First-principles data

As2GeSnTe4Ti4 [I-42m] (4.5 GPa) was studied in r2SCAN+D3(BJ) (remark: without LO-TO splitting), where its highest Γ-point phonon frequency equals 294 1/cm. GePdS4 [P2/m] (4 GPa) was studied in rVV10 (remark: doubtful: it relaxed to a cell whose proportions differ from the given one's by over 8%; without LO-TO splitting), where its highest Γ-point phonon frequency equals 338 1/cm. Within r2SCAN, Au2Ba5O8 [I4/mmm] (remark: without LO-TO splitting) is found to have a highest Γ-point phonon frequency of 558 1/cm. MgTlO6Br [P312] was studied in HSE06 (remark: without LO-TO splitting), where its highest Γ-point phonon frequency equals 697 1/cm. Within SevenNet-l3i5 (machine-learned potential), Co3IrSc2 [R-3m] (remark: without LO-TO splitting) is found to have a highest Γ-point phonon frequency of 287 1/cm. Within PET-OMat-S (machine-learned potential), kesterite Cu2ZnSnSe4 [I-4] (+1% biaxial strain in the (100) plane) (remark: without LO-TO splitting) is found to have a highest Γ-point phonon frequency of 208 1/cm. In the lab, unstrained Cu2ZnSnSe4 (I-4) shows a highest zone-centre phonon of 236 cm⁻¹ (powder, Raman). GaAlIn2PAs3 [Pmm2] was studied in PBEsol (remark: without LO-TO splitting), where its highest Γ-point phonon frequency equals 343 1/cm. Within PBEsol, Li2O [Pnma] (+0.5% uniaxial strain along [010]) (remark: without LO-TO splitting) is found to have a highest Γ-point phonon frequency of 666 1/cm. Measurements on unstrained Li2O (antifluorite, Fm-3m) find a highest zone-centre phonon of 520 cm⁻¹ (powder, Raman spectroscopy). Within BEEF-vdW, S [C2/m] (remark: without LO-TO splitting) is found to have a highest Γ-point phonon frequency of 715 1/cm. In experiments on S (Fddd), the highest zone-centre phonon is 476.8 cm⁻¹ (vibrational spectroscopy below 20 K). Within r2SCAN, BaO [P42/mnm] (remark: without LO-TO splitting) is found to have a highest Γ-point phonon frequency of 383 1/cm. Measurements on BaO (Fm-3m) find a highest zone-centre phonon of 146 cm⁻¹ (infrared TO mode). Ir4ScSr [F-43m] (cell parameters taken from SrYIr4) was studied in PET-OMat-S (machine-learned potential) (remark: without LO-TO splitting), where its highest Γ-point phonon frequency equals 193 1/cm. A15 V3Ir [Pm-3n] (+3% uniaxial strain along [001], other dimensions held) was studied in PBEsol (remark: without LO-TO splitting), where its highest Γ-point phonon frequency equals 326 1/cm. BrI2Lu [P21/m] was studied in r2SCAN (remark: without LO-TO splitting), where its highest Γ-point phonon frequency equals 163 1/cm. C2LiLuO6 [R-3] was studied in MACE-MPA-0 (machine-learned potential) (remark: without LO-TO splitting), where its highest Γ-point phonon frequency equals 1395 1/cm. Ni3Ru [I4/mmm] was studied in HSE06 (remark: doubtful: the cells may be in different spin or electronic states, so their differences needn't come from the stated change; without LO-TO splitting), where its highest Γ-point phonon frequency equals 289 1/cm. Within LDA, SeTe2 [P1] (+1% isotropic strain within the (001) plane) (remark: without LO-TO splitting) is found to have a highest Γ-point phonon frequency of 160 1/cm. In3GaSe3S [Cm] (+1% uniaxial strain along [001]) was studied in r2SCAN+D3(BJ) (remark: without LO-TO splitting), where its highest Γ-point phonon frequency equals 286 1/cm. HfSi2TaW2 [Fmm2] was studied in HSE12s (remark: without LO-TO splitting), where its highest Γ-point phonon frequency equals 468 1/cm. wurtzite InSb [P63mc] ((0001) biaxial strain, ε∥ = -4.5%, ε⊥ = 0) was studied in r2SCAN (remark: without LO-TO splitting), where its highest Γ-point phonon frequency equals 197 1/cm. Experiment gives unstrained InSb (F-43m) a highest zone-centre phonon of 184.8 cm⁻¹. NaAcSbH [P-6m2] (-1% uniaxial strain along [0001]) was studied in HSE06 (remark: without LO-TO splitting), where its highest Γ-point phonon frequency equals 885 1/cm. CuRh2Zr [P4/mmm] was studied in PET-OMat-S (machine-learned potential) (remark: without LO-TO splitting), where its highest Γ-point phonon frequency equals 210 1/cm. Within PBEsol, Y3AsBi2 [P-3m1] (on the lattice of Y3PBi2) (remark: without LO-TO splitting) is found to have a highest Γ-point phonon frequency of 191 1/cm. Within r2SCAN, As3B4Bi3Ga2 [P3m1] (remark: without LO-TO splitting) is found to have a highest Γ-point phonon frequency of 640 1/cm. CdZnTe2 [R3m] (+6.75% shear strain between [1-100] and [0001]) was studied in PBEsol (remark: without LO-TO splitting), where its highest Γ-point phonon frequency equals 177 1/cm.